Simulation summary

TaSiC2 [P3m1]; LDA; ΔHf 0.11 eV per atom
Ta2Mo2Co11Ni [Amm2], (001) biaxial strain, ε = -0.75%; GGA-PBEsol; DOS near EF (about ±0.4 eV) 0.897 states/eV per atom; spin polarization around the Fermi energy -6.20 %; maximum spin magnetic moment on a single atom 0.303 Bohr magnetons; energy relative to the unstrained structure 2.183 meV atom⁻¹; average in-plane stress (σxx + σyy)/2 (tensile > 0) -3.942 GPa
Y2MgP2Br2 [R3m]; PET-OMat-S (machine-learned potential); bulk modulus 34 GPa
ScCu2InO4 [C2/m], (001) biaxial strain, ε = -3%; LDA; average in-plane stress (σxx + σyy)/2 (tensile > 0) -7.148 GPa
In2GaAlO6 [R3], (11-20) biaxial strain, ε = +3%; WC; calculated bandgap 1.79 eV
Pt4Ni2Ge3 [Amm2], uniaxial [001] strain of +1%; optB88-vdW (remark: doubtful); DOS near EF (about ±0.2 eV) 0.269 states/eV per atom
rock-salt scandium monosulfide; PET-OMAD-S (machine-learned potential) (remark: without LO-TO splitting); highest-frequency Γ mode without LO–TO splitting 332 cm^-1
SnSiO4 [P21]; GGA-PBE; calculated bandgap 2.77 eV
LiCAF (LiCaAlF6) [P-31c], (0001) biaxial strain, ε = +0.75%; GGA-PBEsol; energy relative to the unstrained structure 0.233 meV atom⁻¹; average in-plane stress (σxx + σyy)/2 (tensile > 0) 0.817 GPa
MgSiNSb [P3m1], uniaxial [0001] strain of -2%; GGA-PBEsol; average transverse strain 0.282 %
W4S3Se5 [P3m1]; PBE+D3(BJ); calculated bandgap 0.69 eV
InGaS2, sheet, +3% uniaxial strain in its plane, at right angles to a shortest lattice vector, other dimensions held; PBE0@PBE (remark: doubtful); CBM depth below vacuum 3.78 eV
zinc-blende gallium antimonide [F-43m]; LDA; isotropic shear modulus μ (Hill approximation) 34.45 GPa; E_VRH 85.65 GPa; stiffness matrix element C11 88.18 GPa; stiffness matrix element C12 39.27 GPa; stiffness matrix element C44 43.34 GPa; Voigt-Reuss-Hill Poisson ratio ν_VRH 0.243 [measured: shear modulus 34.2 GPa (isotropic average of measured elastic constants), Young's modulus 85 GPa (polycrystal, 298 K), C11 88.4 GPa (at 298 K, from ultrasonic wave velocities), C12 40.33 GPa (single crystal, 293 K, ultrasonic), C44 43.4 GPa, Poisson's ratio 0.3 (sphalerite)]
InGaPAs [Pmm2], -1.5% biaxial strain in the (001) plane; HSE06; calculated bandgap 0.94 eV
Cd2SbBr [P3m1]; GGA-PBEsol; mean atomic volume 34.1 Å^3/atom
K2AgTlF6 [Fm-3m]; GGA-PBEsol; mass density 4.665 g/cm3; mean nearest-neighbour distance 2.392 Å; a-axis lattice constant 8.956 Å; mean Tl-site bond distance (CN = 6) 2.184 Å
IrCo2PdSi8 [P4/mmm]; GGA-PBE; mean atomic volume 14.3 Å^3/atom
YScBN3 [Imm2]; SCAN (remark: doubtful); hole effective mass (harmonic mean over directions) 1.211 m0
NaCoBiO4 [P4322]; PBE+U; maximum spin magnetic moment on a single atom 2.690 Bohr magnetons
CuCr4VS8 [F-43m], -3% biaxial strain in the (001) plane; GGA-PBE (remark: not the ground state); mass density 4.012 g/cm3; mean nearest-neighbour distance 2.301 Å; minimum first-shell distance around Cr 2.346 Å; longest Cr bond length in the first coordination shell 2.449 Å; lattice strain Δd/d0 of the (001) planes 3.025 %
wurtzite gallium phosphide; GGA-PBEsol; a-axis lattice constant 3.831 Å; cell parameter along the c axis 6.314 Å; mass density 4.167 g/cm3; mean nearest-neighbour distance 2.351 Å; minimum first-shell distance around P 2.351 Å; longest P bond length in the first coordination shell 2.361 Å [measured: GaP (P63mc): a = 3.839, c = 6.34 Å (nanostructure, powder X-ray diffraction); GaP (zincblende, F-43m): density 4.129 g/cm³]
In3GaSe3S [P3m1], ε = +2.4% along [11-20], all other strain components zero; PBE+D3(BJ); mean nearest-neighbour distance 2.590 Å; minimum first-shell distance around Ga 2.529 Å; longest Ga bond length in the first coordination shell 2.631 Å
MgCd3S2Se2 [P3m1]; PET-OMAD-S (machine-learned potential); ΔHf -0.76 eV per atom
InGa3Al4N8 [Cm]; GGA-PBEsol; hole effective mass (harmonic mean over directions) 0.771 m0